Calculated properties

compound, symmetry, system, theory, result
Al2H4BC2P2O8(PO4), P-1, -, hybrid DFT (HSE06), cell volume per atom 12.1 Å³/atom
LaYB2O6, No. 2, -, "PBEsol ΔSCF, scaled to measurement", "estimated E_abs (Ce³⁺, lowest 4f→5d) 3.48 eV"
NaSrAlH2F4, P321, -, "a learned potential, harmonic, on a structure that the potential relaxed and DFT didn't", "lowest Γ-point optical phonon frequency from a machine-learned potential (negative if imaginary) -60 cm⁻¹; maximum phonon frequency at Γ from a machine-learned interatomic potential (no NAC) 1656 cm⁻¹; lowest phonon frequency at cell-doubling wavevectors from a machine-learning potential (negative if imaginary) -45 cm⁻¹; MLIP minimum phonon frequency ω_min (negative if imaginary, otherwise 0) -60 cm⁻¹; maximum phonon frequency (machine-learning potential) 1656 cm⁻¹"
ordered Ge0.2Si0.8C, No. 82, -, DFT (r2SCAN), high-frequency dielectric constant ε∞ (r2SCAN) 6.74
FeNiSiP5, No. 12, -, DFT (r2SCAN), formation energy from the elements -0.31 eV per atom
CsLaAu2As2, No. 194, -, DFT (r2SCAN), cell volume per atom 28.0 Å³/atom
RbSbTeO6, No. 163, face: (0 0 1), DFT (r2SCAN), surface energy weighted by Wulff facet area fractions 0.57 J/m^2; largest {hkl} Wulff area fraction 59 %; particle flatness (Wulff model) 2.15; elongation of the equilibrium crystal habit 1; equilibrium morphology sphericity 0.84; energy of formation of a 5 nm nanocrystal -1.408 eV per atom
ZnTa2O4, No. 194, -, DFT (r2SCAN), cell volume per atom 12.0 Å³/atom